AgBF4 (Cmcm)
functional: PET-MAD-S 1.6 (machine-learned potential)
atomic volume: 13.4 Å^3/atom
observed: AgBF4 (Pnma): volume 12.09 Å³/atom (diffraction)

TaPd (P4/mmm, tetragonal)
functional: HSE06 hybrid DFT
atomic volume: 16.0 Å^3/atom

BiNO2F6 (Cmmm, orthorhombic), at p = 6 GPa
functional: r2SCAN+D3(BJ)
atomic volume: 11.8 Å^3/atom

FeNi2Ge (Fm-3m, cubic)
functional: MACE-MPA-0 (machine-learned potential)
atomic volume: 12.1 Å^3/atom

Au2Cu2SnBi (I4mm, tetragonal)
functional: r2SCAN+rVV10
atomic volume: 18.8 Å^3/atom

TiAgAl (P63/mmc)
functional: r2SCAN meta-GGA
atomic volume: 16.5 Å^3/atom

2H-AgAlO2, uniaxial strain ε = +3% along [0001]
functional: PET-OMAD-S (machine-learned potential)
atomic volume: 11.2 Å^3/atom
observed: unstrained AgAlO2 (P63/mmc): volume 11.09 Å³/atom (diffraction)

MoSnO4 (P2_13, cubic)
functional: CHGNet 0.3.0 (machine-learned potential)
atomic volume: 18.3 Å^3/atom

Co3Ge (Pm-3m, cubic)
functional: HSE12s
atomic volume: 12.7 Å^3/atom

NaLuSb2O6 (R3)
functional: r2SCAN meta-GGA
remark: doubtful: two programs disagree under PBEsol
atomic volume: 14.5 Å^3/atom

InAl3PSb3 (Pmm2, orthorhombic)
functional: HSE06 hybrid DFT
atomic volume: 28.1 Å^3/atom

Pd4Al3 (Immm, orthorhombic)
functional: HSE06 hybrid DFT
atomic volume: 14.7 Å^3/atom

CaF2-type PtAl2, uniaxial strain ε = -1.2% along [001]
functional: DFT (PBEsol)
atomic volume: 17.0 Å^3/atom
observed: unstrained PtAl2 (Fm-3m): volume 17.20 Å³/atom (diffraction)

SrYAlGa3 (R3m, rhombohedral)
functional: DFT-LDA
atomic volume: 19.7 Å^3/atom

Cd2HgZnSe4 (Pmm2)
functional: HSE06 hybrid DFT
atomic volume: 27.5 Å^3/atom

YTaN2O (Pmc21)
functional: r2SCAN meta-GGA
atomic volume: 12.6 Å^3/atom